Compound; Symmetry; Theory; Isotropic shear modulus [GPa]; Isotropic Young's modulus [GPa]; Isotropic Poisson's ratio; Elastic constant C11 [GPa]; Elastic constant C12 [GPa]; Elastic constant C13 [GPa]; experiment
AlB2-type CrB2; P6/mmm; r²SCANh; 198; 456; 0.151; 625; 87.6; 51.8; shear modulus = 175 GPa (single crystal, 300 K, rectangular parallelepiped resonance), Young's modulus = 540 GPa, Poisson's ratio = 0.206 (single crystal, 300 K, rectangular parallelepiped resonance), C11 = 583.7 GPa (single crystal, 300 K, rectangular parallelepiped resonance), C12 = 117.3 GPa (single crystal, 300 K, rectangular parallelepiped resonance), C13 = 119.7 GPa (single crystal, 300 K, rectangular parallelepiped resonance)
cubic niobium-tin; -; optB86b-vdW; 33.7; 95.0; 0.408; 230; 144; 144; Young's modulus = 130 GPa (A15, polycrystal, 300 K, reacted layer, about 1-2 at.% Cu, slightly Sn-poor, vibrating reed), C11 = 253.8 GPa (single crystal, 300 K, 24.5 at.% Sn, ultrasonic), C12 = 112.4 GPa (single crystal, 300 K, 24.5 at.% Sn, ultrasonic)
antifluorite magnesium silicide; -; rev-vdW-DF2; 45.9; 107; 0.172; 116; 23.6; 23.6; shear modulus = 47.6 GPa (single crystal, isotropic average of measured single-crystal elastic constants), Young's modulus = 120 GPa (antifluorite), Poisson's ratio = 0.18, C11 = 121 GPa (300 K), C12 = 22 GPa (300 K)
rutile zinc fluoride; -; PBE0; 38.8; 104; 0.341; 127; 92.8; 89.7; shear modulus = 39.4 GPa, Poisson's ratio = 0.334 (rutile, 296 K, Hill average from single-crystal elastic constants, ultrasonic pulse), C11 = 125.5 GPa, C12 = 91.8 GPa, C13 = 83 GPa
reedmergnerite (NaSi3BO8); -; AM05; 45.5; 111; 0.218; 208; 9.0; 44.5; -
diamond cubic silicon; -; vdW-DF3-opt2; 62.3; 152; 0.221; 154; 59.5; 59.5; "shear modulus = 66.2 GPa, Young's modulus = 160 GPa (298 K), Poisson's ratio = 0.22 (298 K), C11 = 167.4 GPa (diamond structure, elastic wave velocity), C12 = 63.5 GPa (diamond, single crystal, 298 K, p-type, 160 ohm cm, Debye-Sears effect), C13 = 63.9 GPa (single crystal, literature standard; sample axes, axes 1 and 2 not cube axes)"
half-Heusler zirconium nickel tin; -; vdW-DF-cx; 78.1; 196; 0.255; 255; 72.3; 72.3; shear modulus = 85 GPa (half-Heusler, isotropic polycrystal, printed as c44, RUS), Young's modulus = 241.1 GPa (half-Heusler, polycrystal, hot-pressed, nanoindentation), Poisson's ratio = 0.262 (half-Heusler, polycrystal, RUS)
zircon (ZrSiO4); -; vdW-DF2; 95.6; 246; 0.289; 363; 51.4; 133; shear modulus = 109 GPa (zircon, single crystal, 298 K, isotropic average, nonmetamict), Young's modulus = 226 GPa (zircon, ceramic, sintered product), Poisson's ratio = 0.25 (zircon, 298 K), C11 = 423.7 GPa (zircon, single crystal, nonmetamict), C12 = 70.3 GPa (zircon, single crystal, nonmetamict), C13 = 154.2 GPa (zircon, single crystal, 298 K)